DFT results

Compound, Space group, Case, Functional, Remark, Result, observed
Na4SiGeO6, Cm, at 9 GPa, PET-OMat-S (machine-learned potential), -, volume 12.3 Å^3/atom, -
Rb2PdC2, P-3m1, -, DFT-PBE, -, calculated lowest direct band-gap energy E_dir 1.549 eV, "smallest direct gap = 2.77 eV (powder, diffuse reflectance)"
delta-MoN, P6_3mc, -0.5% equibiaxial strain in (0001), DFT-r2SCAN, -, density of states within about 0.4 eV of the Fermi energy 0.387 states/eV per atom, -
tetragonal perovskite BaTiO3, -, -2.4% strain applied along the [110] axis, rigid-ion Morse (force field), doubtful, strain energy per atom 5.678 meV per atom; uniaxial stress (tension positive) -6.023 GPa, -
chalcopyrite CuGaSe2, I-42d, at 4 GPa, DFT-HSE06, -, calculated E_gap 1.40 eV, "CuGaSe2 (chalcopyrite, I-42d) at ambient pressure: band gap = 1.7 eV (298 K)"
Br6 Ge1 K2, P2_1/c, -, HSE06@PBE, -, calculated E_gap 2.01 eV, -
GeSe, -, "sheet, -1% biaxial strain in its plane", HSEsol, -, calculated lowest direct band-gap energy E_dir 1.114 eV, -
Cu2 Ga1 O4 Sc1, P-3m1, at a pressure of 3 GPa, r2SCAN0, -, calculated E_gap 3.64 eV, -
Hg3 Se2 Te3 Zn2, R3m, +1.2% strain applied along the [11-20] axis, DFT-PBE, -, strain energy per atom 0.478 meV per atom; uniaxial stress (tension positive) 0.436 GPa, -
CuPbF6, P-1, -, DFT-r2SCAN, -, maximum local spin moment 0.846 μB, -
Hf2 O8 Si1 Sn1, I-4m2, -1.2% strain applied along the [110] axis, DFT-PBE, -, volume 12.2 Å^3/atom, -
3R-MoS2, R3m, -0.5% equibiaxial strain in (0001), PBE+D3(BJ), -, perpendicular strain ε⊥ along the (0001) normal 0.257 %, -
MnFe2Co2Ni7, Amm2, -3.6% biaxial strain in the (001) plane, DFT-PBEsol, -, distance from Fe to its farthest first-shell neighbor 2.533 Å; perpendicular strain ε⊥ along the (001) normal 2.586 %, -
Cd1 Se2 Zn1, P3m1, +3.6% equibiaxial strain in (0001), DFT-PBE, -, volume 27.8 Å^3/atom, -
Si11 Sn1, Cm, -, GFN1-xTB (tight binding), -, bulk modulus B0 83 GPa, -
Cd1 S2 Zn1, F-43m, -, DFT-PBE, -, total energy with respect to the P-4m2-ordered phase 15.15 meV per atom, -